First-principles data

Li6CdCl8 (space group Fm-3m); DFT (r2SCAN) (remark: doubtful: it includes the strain energy of another functional's geometry); formation energy from the elements: -1.92 eV atom⁻¹
Sr3Fe2O5Br2 (space group I4/mmm), +0.5% biaxial strain in the (001) plane; optB88-vdW (remark: not the ground state); DOS within ~0.4 eV of EF: 0.337 states/eV per atom; electron spin polarization in an energy window around EF: -24.87 %; largest atomic spin magnetic moment: 3.303 μB [experiment: unstrained Sr3Fe2O5Br2 (I4/mmm): ordered moment = 4.08 μB (for Fe, 4 K, neutron powder diffraction)]
tetragonal Ge1 Sn1 Te2 (space group No. 123), (001) in-plane biaxial strain of +2%; vdW-DF2; atomic volume: 36.2 Å3/atom
tetragonal Al2 Ga1 Sb3 (space group No. 119), uniaxial strain ∥ [001]: -1%; DFT-PBEsol (remark: without LO-TO splitting); highest optical phonon frequency at Γ: 333 cm^-1